PBEsol run on GeSi4C (Cm) finished: volume = 16.6 Å³/atom
rev-vdW-DF2 run on α-silver(II) fluoride (Pbca) finished: volume = 14.2 Å³/atom [lab value: volume = 13.59 Å³/atom (diffraction)]
PET-OMat-S (machine-learned potential) run on tungsten disilicide (Fmmm) finished: volume = 13.7 Å³/atom [lab value: WSi2 (I4/mmm): volume = 13.48 Å³/atom (diffraction)]
PET-MAD-S 1.6 (machine-learned potential) run on AgCuSn (I4/mmm) finished: volume = 18.4 Å³/atom
SevenNet-l3i5 (machine-learned potential) run on BaMoAsPO8 (Cm) finished: volume = 15.5 Å³/atom
PET-OMat-S (machine-learned potential) run on ScNi6C2TeS (Pm) finished: volume = 14.0 Å³/atom
PET-MAD-S 1.6 (machine-learned potential) run on Si3Ge2C7 (Cm) finished: volume = 11.5 Å³/atom
SevenNet-0 (machine-learned potential) run on GaAlAsSb (R3m) finished: volume = 27.0 Å³/atom
PET-OMat-S (machine-learned potential) run on dhcp cobalt (P6_3/mmc) finished: volume = 10.8 Å³/atom [lab value: Co (Fm-3m): volume = 11.13 Å³/atom (291 K, diffraction)]
PBEsol run on CuAu-type PtNi finished: volume = 12.7 Å³/atom
LDA run on magnesium aluminate spinel (Fd-3m) finished: volume = 9.3 Å³/atom [lab value: volume = 9.42 Å³/atom (diffraction)]
PBE+U run on ZrHfTi2O8 (P2) finished: volume = 13.3 Å³/atom
SevenNet-l3i5 (machine-learned potential) run on Ba2BiPbO6 (C2/m) finished: volume = 16.9 Å³/atom
PET-OMat-S (machine-learned potential) run on RbKSr6 (P-6m2) finished: volume = 59.6 Å³/atom
PBE run on barium hafnium sulfide (P3m1) finished: volume = 25.7 Å³/atom
CHGNet 0.3.0 (machine-learned potential) run on Sn7Ge (P-43m) finished: volume = 35.2 Å³/atom